Computed values

formula; space group; case; method; result; experiment
rock salt LuS; Fm-3m; ε_biax = -2% in the (110) plane; DFT-PBEsol; "strain energy per atom 9.316 meV per atom; avg. in-plane stress (+ = tension) -4.242 GPa"; -
NaMnBi; P4/nmm; +1.5% biaxial strain in the (110) plane; DFT (LDA); net magnetization 0.0 μ_B/atom; -
hcp Ru; P6_3/mmc; +3% (10-10) biaxial strain, out-of-plane dimension fixed; DFT-PBE; lowest ω_opt(Γ) (< 0 if imaginary) 165.0 cm^-1; -
Cd4S3Te; P3m1; -3.6% biaxial strain in the (0001) plane, other dimensions held; PBEsol0; theoretical minimum direct energy gap 0.988 eV; -
PdAu2Ag2Sb; P-4m2; -; DFT (LDA); volume per atom 20 Å3/atom; -
CdZnSSe; Cm; ε_biax = +1.5% in the (010) plane; Stillinger-Weber (force field); volume per atom 24 Å3/atom; -
zinc blende SiGe; -; -; DFT-PBEsol; "D_calc 3.936 g/cm³; average nearest-neighbor distance ⟨dNN⟩ 2.399 Å; lattice parameter along the a axis 5.539 Å; average Si-site bond length (4 nearest neighbors) 2.399 Å"; -
Ta2NbN3; P-6; -; DFT-PBEsol; density of states N(E) averaged over approximately EF ± 0.2 eV 0.109 states/eV per atom; -
Si4C; Cm; ε_biax = +1% in the (0001) plane; Tersoff (force field); volume per atom 16 Å3/atom; -
Pb2Cd3ZnSe6; P4/mmm; at 0.5 GPa; optB88-vdW; density of states N(E) averaged over approximately EF ± 0.4 eV 0.197 states/eV per atom; -
cubic SrZrO3; Pm-3m; -; SevenNet-0 (machine-learned potential); volume per atom 15 Å3/atom; SrZrO3 (Pnma): volume 13.79 Å³/atom (diffraction)
In2GeSiO7; Cm; -; DFT (LDA); formation energy per atom -2.2 eV/atom; -